Simulation summary

Co4Ti3Mg (space group R-3m) by r2SCAN -> D(E) averaged from about 0.4 eV below to about 0.4 eV above EF 0.367 states/eV per atom, spin polarization around the Fermi energy 72.87 %, maximum local spin moment 1.080 μ_B
SnBa4F10 (space group I4/m) by SevenNet-l3i5 (machine-learned potential) -> elastic constant C44 20.22 GPa, Poisson's ratio (Voigt–Reuss–Hill average) 0.336, longitudinal wave velocity of the polycrystalline aggregate 4.293 km s⁻¹, transverse wave speed cT in a polycrystalline solid 2.135 km s⁻¹, Debye temperature from elastic constants 263.4 K
TiZrO4 (space group P21) by PBEsol -> calculated Eg (direct) 2.755 eV; vs experiment: TiZrO4 (alloy, Pbcn): band gap = 3.65 eV (diffuse reflectance at room temperature)
V2Ca3O8 (space group C2/m), Ir substitutional on Ca (site 1 of 2), 1/12 substitution by EV93 (remark: doubtful: the cell's symmetry or starting geometry may have kept it from a lower structure) -> calculated widest band gap in the vicinity of the Fermi level 1.301 eV, calculated E_gap (HOMO-LUMO) 1.133 eV; vs experiment: undoped V2Ca3O8 (R3c): optical gap = 3.55 eV (powder, UV-vis diffuse reflectance onset)